DFT results

crystal & space group & case & functional & remark & result & measured \\
\hline
Hg5 S4 Se1 & Cm & - & MACE-MPA-0 (machine-learned potential) & - & shear modulus (Hill average) 14.24 GPa; Young's modulus (Hill average) 38.73 GPa; Poisson's ratio (Hill average) 0.360; longitudinal speed of sound in a polycrystal 3.006 km/s; transverse speed of sound in a polycrystal 1.405 km/s; elastic Debye temperature 155.4 K & - \\
4H-C & - & - & r2SCAN & - & shear modulus (Hill average) 552.0 GPa; Young's modulus (Hill average) 1177 GPa; elastic constant C11 1225 GPa; elastic constant C12 95.54 GPa; elastic constant C13 32.13 GPa & C (diamond, Fd-3m): shear modulus = 535 GPa (isotropic average), Young's modulus = 1000 GPa (type IIa) \\
Pt1 S4 Zr1 & P2/m & - & PET-OMAD-S+D3(BJ) (machine-learned potential) & - & shear modulus (Hill average) 29.29 GPa; Young's modulus (Hill average) 74.08 GPa & - \\
O4 Si1 Ti1 & Pmn2$_{1}$ & - & MACE-MPA-0 (machine-learned potential) & - & shear modulus (Hill average) 144.1 GPa; Young's modulus (Hill average) 359.4 GPa & - \\
As1 K1 O2 & R$\bar{3}$m & - & MACE-MPA-0 (machine-learned potential) & - & shear modulus (Hill average) 45.49 GPa; Young's modulus (Hill average) 114.6 GPa; elastic constant C11 166.9 GPa; elastic constant C12 55.31 GPa; elastic constant C13 41.21 GPa; elastic constant C33 119.1 GPa & - \\
C2 Si1 & P3m1 & - & PBE & - & shear modulus (Hill average) 198.7 GPa; Young's modulus (Hill average) 466.9 GPa; elastic constant C11 486.9 GPa; elastic constant C12 127.1 GPa; elastic constant C13 66.88 GPa & - \\
Bi1 Ga1 In2 Li4 & R$\bar{3}$m & - & MACE-MPA-0 (machine-learned potential) & - & shear modulus (Hill average) 12.02 GPa; Young's modulus (Hill average) 31.50 GPa; elastic constant C11 52.71 GPa; elastic constant C12 18.03 GPa; elastic constant C13 12.35 GPa; elastic constant C33 57.66 GPa & - \\
Cd3 S1 Se1 Te1 & P3m1 & - & Stillinger-Weber (force field) & - & shear modulus (Hill average) 27.52 GPa; Young's modulus (Hill average) 69.77 GPa; elastic constant C11 86.00 GPa; elastic constant C12 31.08 GPa; elastic constant C13 30.03 GPa; elastic constant C33 96.76 GPa & - \\
TaNb3N4 & P-6m2 & - & PET-OMAD-S (machine-learned potential) & - & shear modulus (Hill average) 192.8 GPa; Young's modulus (Hill average) 476.7 GPa; elastic constant C11 527.6 GPa; elastic constant C12 176.4 GPa; elastic constant C13 156.1 GPa; elastic constant C33 696.5 GPa & - \\
Co2 Hf1 Pt2 & I4/mmm & - & MACE-MPA-0 (machine-learned potential) & - & shear modulus (Hill average) 34.97 GPa; Young's modulus (Hill average) 99.12 GPa; elastic constant C11 228.2 GPa; elastic constant C12 214.1 GPa; elastic constant C13 160.1 GPa; elastic constant C33 266.1 GPa & - \\
In2GaAlO4 & P-31m & - & MACE-MPA-0 (machine-learned potential) & - & shear modulus (Hill average) 64.44 GPa; Young's modulus (Hill average) 165.7 GPa; highest zone-centre vibration of the computed cell 582.8 cm⁻¹; energy relative to the P-3m1 order -2.215 meV/atom & - \\
In5 N8 Sc3 & Cmm2 & - & PET-MAD-S 1.6 (machine-learned potential) & - & shear modulus (Hill average) 51.17 GPa; Young's modulus (Hill average) 136.4 GPa & - \\
As2 B1 Ga5 N4 & P3m1 & - & PET-MAD-S 1.6 (machine-learned potential) & - & shear modulus (Hill average) 74.62 GPa; Young's modulus (Hill average) 190.0 GPa; elastic constant C11 238.9 GPa; elastic constant C12 86.68 GPa; elastic constant C13 78.54 GPa; elastic constant C33 294.6 GPa & - \\
Ba1 Ca4 Si3 & P4/mmm & - & SevenNet-l3i5 (machine-learned potential) & - & shear modulus (Hill average) 18.97 GPa; Young's modulus (Hill average) 48.74 GPa; elastic constant C11 62.22 GPa; elastic constant C12 26.59 GPa; elastic constant C13 26.37 GPa; elastic constant C33 56.84 GPa & - \\
Ce2 Co1 O4 & I4/mmm & - & MACE-MPA-0 (machine-learned potential) & - & shear modulus (Hill average) 47.21 GPa; Young's modulus (Hill average) 127.0 GPa; elastic constant C11 215.3 GPa; elastic constant C12 51.62 GPa; elastic constant C13 111.0 GPa; elastic constant C33 296.0 GPa & - \\
wurtzite GaN & P63mc & - & PBEsol & - & shear modulus (Hill average) 107.2 GPa; Young's modulus (Hill average) 270.3 GPa; elastic constant C11 344.4 GPa; elastic constant C12 128.2 GPa; elastic constant C13 92.79 GPa & shear modulus = 120 GPa (isotropic average), Young's modulus = 290 GPa, C11 = 390 GPa (wurtzite), C12 = 145 GPa (wurtzite, single crystal, bulk), C13 = 106 GPa (single crystal, 300 K) \\
O5 Ti1 W1 & C2 & - & PET-OMat-S+D3(BJ) (machine-learned potential) & - & shear modulus (Hill average) 77.25 GPa; Young's modulus (Hill average) 193.6 GPa; Poisson's ratio (Hill average) 0.253; longitudinal speed of sound in a polycrystal 6.003 km/s; transverse speed of sound in a polycrystal 3.451 km/s; elastic Debye temperature 507.0 K & - \\
Cd3 S4 Zn1 & P$\bar{4}$3m & - & SevenNet-0 (machine-learned potential) & - & shear modulus (Hill average) 17.57 GPa; Young's modulus (Hill average) 47.73 GPa; elastic constant C11 69.34 GPa; elastic constant C12 49.47 GPa; elastic constant C44 25.73 GPa; Poisson's ratio (Hill average) 0.358 & - \\
Li2 O6 Sb1 Ta1 & R3 & - & MACE-MPA-0 (machine-learned potential) & - & shear modulus (Hill average) 92.90 GPa; Young's modulus (Hill average) 222.7 GPa; elastic constant C11 227.5 GPa; elastic constant C12 39.41 GPa; elastic constant C13 83.10 GPa; elastic constant C33 253.6 GPa & - \\
CuAu-ordered Ga$_{2}$PAs & - & - & PBEsol & - & shear modulus (Hill average) 47.95 GPa; Young's modulus (Hill average) 119.1 GPa; elastic constant C11 149.5 GPa; elastic constant C12 26.74 GPa; elastic constant C13 54.36 GPa & - \\
c-Si & - & - & LDA & - & shear modulus (Hill average) 65.90 GPa; Young's modulus (Hill average) 161.1 GPa; energy relative to the C2/m structure -80.21 meV/atom; Poisson's ratio (Hill average) 0.223; Vickers hardness (empirical estimate) 9.951 GPa & shear modulus = 64.1 GPa, Young's modulus = 179 GPa (single crystal, 298 K, whisker), Poisson's ratio = 0.279, Knoop hardness = 1150 kgf/mm² (cubic, 298 K) \\
Co2 Ni1 Ru3 & P4/mmm & - & SevenNet-l3i5 (machine-learned potential) & - & shear modulus (Hill average) 57.81 GPa; Young's modulus (Hill average) 159.7 GPa; elastic constant C11 221.3 GPa; elastic constant C12 214.0 GPa; elastic constant C13 257.9 GPa; elastic constant C33 374.5 GPa & - \\
CuSc2Al3O8 & P1 & - & MACE-MPA-0 (machine-learned potential) & doubtful & shear modulus (Hill average) 74.15 GPa; Young's modulus (Hill average) 193.7 GPa; Poisson's ratio (Hill average) 0.306; longitudinal speed of sound in a polycrystal 8.214 km/s; transverse speed of sound in a polycrystal 4.343 km/s; elastic Debye temperature 651.2 K & - \\
Al1 O7 Si2 Y1 & C2 & - & PBEsol & - & shear modulus (Hill average) 72.83 GPa; Young's modulus (Hill average) 189.3 GPa; Poisson's ratio (Hill average) 0.300; longitudinal speed of sound in a polycrystal 8.056 km/s; transverse speed of sound in a polycrystal 4.308 km/s; elastic Debye temperature 645.6 K & - \\
NaPd2O3 & R-3m & - & MACE-MPA-0 (machine-learned potential) & - & shear modulus (Hill average) 14.74 GPa; Young's modulus (Hill average) 40.23 GPa; elastic constant C11 109.3 GPa; elastic constant C12 48.00 GPa; elastic constant C13 21.44 GPa; elastic constant C33 67.73 GPa & - \\
C3 Ge3 Pb1 Si5 & P3m1 & - & SevenNet-0 (machine-learned potential) & doubtful: it relaxed to a cell whose proportions differ from the given one's by over 8% & shear modulus (Hill average) 31.36 GPa; Young's modulus (Hill average) 83.09 GPa; elastic constant C11 119.9 GPa; elastic constant C12 57.52 GPa; elastic constant C13 56.27 GPa; elastic constant C33 132.3 GPa & - \\
Pt1 Sn2 Y1 & P4/mmm & - & MACE-MPA-0 (machine-learned potential) & - & shear modulus (Hill average) 29.04 GPa; Young's modulus (Hill average) 78.37 GPa; elastic constant C11 111.3 GPa; elastic constant C12 81.67 GPa; elastic constant C13 70.74 GPa; elastic constant C33 113.1 GPa & - \\
Fe1 Pd1 & Pm$\bar{3}$m & - & EAM (force field) & not the ground state & shear modulus (Hill average) 42.67 GPa; Young's modulus (Hill average) 118.2 GPa; energy relative to the P63/mmc structure -42.41 meV/atom & - \\
C1 Cr1 Hf1 N1 & P4/mmm & - & MACE-MPA-0 (machine-learned potential) & - & shear modulus (Hill average) 157.8 GPa; Young's modulus (Hill average) 389.1 GPa; elastic constant C11 490.0 GPa; elastic constant C12 186.0 GPa; elastic constant C13 72.08 GPa; elastic constant C33 544.0 GPa & - \\
O4 Ti1 Zr1 & I$\bar{4}$m2 & - & rigid-ion Morse (force field) & - & shear modulus (Hill average) 76.72 GPa; Young's modulus (Hill average) 203.3 GPa; elastic constant C11 426.6 GPa; elastic constant C12 102.7 GPa; elastic constant C13 122.6 GPa; elastic constant C33 245.3 GPa & O4 Ti1 Zr1 (alloy, Pbcn): Young's modulus = 161 GPa (impulse excitation on ceramics of several porosities) \\
Al3 Co3 Ti1 W1 & R$\bar{3}$m & - & MACE-MPA-0 (machine-learned potential) & - & shear modulus (Hill average) 67.98 GPa; Young's modulus (Hill average) 178.6 GPa; elastic constant C11 277.9 GPa; elastic constant C12 104.2 GPa; elastic constant C13 90.86 GPa; elastic constant C33 312.3 GPa & - \\
4H-Ge & P63/mmc & started as P63/mmc & MACE-MPA-0 (machine-learned potential) & - & shear modulus (Hill average) 45.04 GPa; Young's modulus (Hill average) 112.9 GPa; elastic constant C11 138.1 GPa; elastic constant C12 50.01 GPa; elastic constant C13 37.13 GPa; elastic constant C33 160.4 GPa & Ge (Fd-3m): shear modulus = 54.5 GPa (isotropic aggregate from single-crystal elastic data), Young's modulus = 132 GPa \\